Calculated properties

Within SevenNet-0+D3(BJ) (machine-learned potential), ordered Rb0.4K0.6Cl [#12] ((001) biaxial strain, ε = -1%) is found to have a V/N of 28.0 Å³/atom.
wurtzite zinc oxide [#186] ((11-20) biaxial strain, ε = -1.5%) was studied in DFT (PBE), where its V/N equals 12.2 Å³/atom. Experiment gives unstrained ZnO (P63mc) a volume of 11.90 Å³/atom (293 K, diffraction).